First-principles data

PBE predicts that SrCaGe [Pnma] has a calculated band gap of 0.43 eV.
PET-MAD-S 1.6 (machine-learned potential) gives the Ga_{In} defect (6-fold site) in Ni2In3 [No. 164] (1-in-18 replacement) a substitution energy of -0.20 eV.
LDA predicts that an atomically thin sheet of GeBiSbTe4 [No. 160] (1-layer-thick film) (remark: doubtful) has an ionization potential of 4.73 eV.
PBE predicts that Mg4ZnS5 [No. 12] has a formation energy of -1.24 eV/atom.
PBEsol gives the (100) surface of NaFeAs [No. 129] (t_film = 5.8 Å) (remark: doubtful) a surface energy of 1.07 J/m2.
LDA gives the (0001) surface of corundum-type Ti2O3 (t_film = 4.7 Å) a density of states within about 0.2 eV of the Fermi level of 0.644 states/eV per atom.
r2SCAN gives the N_{i}^0 defect in SnGe3Si2N8 [No. 6] (periodic cell with 28 atoms) a net spin moment of the cell of 1 μB and a largest spin moment on one atom of 0.269 μB.
PBEsol predicts that the V_{Mg}^0 defect (site 3 of 4) in Mg7La [No. 123] (+2% biaxial strain in the (001) plane, 64-atom supercell) has a mean outward shift of the defect site's first shell of neighbours of -0.261 Å and a largest shift of a host atom of 0.261 Å.
LDA+U predicts that NiO8Cl2 [R-3] has a largest spin moment on one atom of 1.705 μB.
PBEsol gives Hg2SSe [No. 156] a lattice constant a of 4.247 Å, a lattice constant c of 6.954 Å, a density of 7.829 g/cm³, a mean distance to the nearest neighbour of 2.576 Å and a shortest distance between two atoms of 2.548 Å.
vdW-DF predicts that an atomically thin sheet of Pd3P2S8 [No. 164] (1-layer-thick film) has a calculated band gap of 1.83 eV. When Pd3P2S8 (P-3m1) is measured, the optical gap is 2.57 eV (nanostructure, 2 layers, UV-Vis absorption onset).
PET-OMat-S (machine-learned potential) gives PdNiBiSb [No. 156] a shear modulus (Hill average) of 27.58 GPa, a Young's modulus (Hill average) of 75.10 GPa, an elastic constant C11 of 120.1 GPa, an elastic constant C12 of 71.67 GPa, an elastic constant C13 of 77.95 GPa and an elastic constant C33 of 118.6 GPa.
PET-OMat-S+D3(BJ) (machine-learned potential) predicts that Li2TaNbO6 [No. 146] has a volume of 10.6 Å³/atom.
optB88-vdW predicts that the V_{Si}^0 defect in GeSiCSn [No. 160] (biaxial ε_∥ = -2%, (0001) plane in the ordered lattice's basis, cell size 28 atoms, μ_i at pure-element values) (remark: doubtful: it includes the strain energy of another functional's geometry) has a formation energy of 1.49 eV.
PET-OMat-S (machine-learned potential) predicts that a neutral Ga vacancy (next to 1 As and 3 Sb) in Ga2SbAs [Pmm2] (24-atom cell, from the pure elements) has a formation energy of 2.03 eV.
r²SCAN+rVV10 gives the V_{H}^0 defect in brucite H2MgO2 [No. 164] (periodic cell with 45 atoms) a net spin moment of the cell of 1 μB and a largest spin moment on one atom of 0.776 μB.
PBEsol predicts that LaCu2Si2 [No. 139] has a lattice constant a of 4.112 Å, a lattice constant c of 9.821 Å, a density of 6.443 g/cm³, a mean distance to the nearest neighbour of 2.553 Å and a shortest distance between two atoms of 2.403 Å. Measurements on LaCu2Si2 (I4/mmm) find a = 4.152, c = 9.932 Å (ThCr2Si2 type, powder, 300 K, X-ray diffraction).
PBEsol gives Ge2Bi2S2Te3 [Cm] a mean distance from S to its nearest neighbour of 2.409 Å.
PET-OMAD-S (machine-learned potential) predicts that the Mg_{Ga} defect in In2GaAlSb4 [No. 115] (1-in-4 replacement) has a substitution energy of 0.10 eV.
r2SCAN gives the (100) surface of η2-AlCu (t_film = 4.0 Å) a calculated band gap of 0.00 eV. Experiment gives bulk AlCu (C2/m) a band gap of 0 eV (metallic, no gap).
LDA predicts that the (11-20) surface of Pb2STe [No. 166] (t_film = 8.7 Å) (remark: doubtful: it includes the strain energy of another functional's geometry) has a surface energy of 0.42 J/m2.
LDA+U predicts that a thin film exposing the (001) face of MgO (ca. 8 Å thick, outermost magnesium exchanged for nickel) has an ionization potential of 5.05 eV.
SevenNet-0 (machine-learned potential) gives the N_{i}^0 defect in LiBC5 [No. 38] (28-atom supercell, referenced to the pure elements) a formation energy of 1.71 eV.
PET-OMAD-S (machine-learned potential) predicts that the Au_{Hf}^0 defect (next to 2 Ag, 9 Al, 1 Au and 4 Hf) in Hf4AuAgAl6 [No. 12] (36-atom supercell, referenced to the pure elements) has a formation energy of 0.81 eV.